crystal & symmetry & system & method & remark & result & lab value \\
\hline
tetragonal Ba2CaSe2F2 & P-4m2 & - & HSE & - & formation energy -2.9 eV per atom & - \\
rhombohedral Fe3Ni5 & R-3m & at 2.5 GPa & GGA-PBEsol & - & lattice constant a 2.458 Å; lattice constant c 48.39 Å; density 9.072 g/cm³; mean distance to the nearest neighbour 2.455 Å & - \\
tetragonal silver lanthanum tungstate & I-4 & +1% uniaxial strain along [110] & HSE & - & volume 14 Å³ per atom & - \\
rhombohedral Pb2GeBr6 & R-3m & - & HSE & doubtful: it includes the strain energy of another functional's geometry & formation energy -0.9 eV per atom & - \\
tetragonal LaCr12 & I4/mmm & - & PET-OMat-S (machine-learned potential) & - & formation energy 0.3 eV per atom & - \\
tetragonal stannic oxide & I-42d & - & GGA-PBEsol & - & calculated smallest direct gap 2.315 eV & SnO2 (P42/mnm): band gap = 3.6 eV (300 K, optical) \\
Rb2LiAsF6 & Fm-3m & - & r²SCAN+D3(BJ) & - & calculated band gap 5.0 eV & - \\
rhombohedral YSc2Al2N5 & R3m & -2% biaxial strain in the (0001) plane & SevenNet-0 (machine-learned potential) & - & energy relative to the unstrained cell 12.37 meV/atom; mean in-plane stress, positive in tension -9.343 GPa & - \\
cubic NaBaTiBiO6 & F-43m & -1% biaxial strain in the (001) plane & SCAN+rVV10 & - & volume 13 Å³ per atom & - \\
ScFeAl2 & Cmcm & spins ferromagnetic & GGA-PBEsol & - & volume 16 Å³ per atom & - \\
tetragonal Zr8V & I4/mmm & - & GGA-PBEsol & not the ground state; doubtful; without LO-TO splitting & highest zone-center phonon frequency 182 cm⁻¹ & - \\
monoclinic ZrSn3TeS7 & Pm & - & MS-PBEl & doubtful: it includes the strain energy of another functional's geometry & formation energy -0.6 eV per atom & - \\
tetragonal AlMn & P4/mmm & +2.4% biaxial strain in the (001) plane, other dimensions held & WC & not the ground state & density of states within about 0.4 eV of the Fermi level 1.457 states/eV per atom; largest spin moment on one atom 1.832 μB & unstrained AlMn (τ, P4/mmm): ordered moment = 1.94 μB (for Mn) \\
Pb2ZrSnO6 & P4/mmm & - & HSE & - & calculated band gap 3.6 eV & - \\
AuCu3-type UIr3 & - & - & GGA-PBEsol & - & bulk modulus 300 GPa & - \\
Cu2SnSb & P-6m2 & on the lattice of Ni2SnSb & HSE & doubtful & mean Fermi velocity 10.44 10⁵ m/s & - \\